Computed values

formula & case & measured & theory & theoretical minimum direct band gap [eV] \\
\hline
orthorhombic InS & -2.25% biaxial strain in the (001) plane & unstrained InS (orthorhombic, Pnnm): smallest direct gap 2.58 eV (single crystal, 10 K, optical absorption) & r²SCAN & 1.680 \\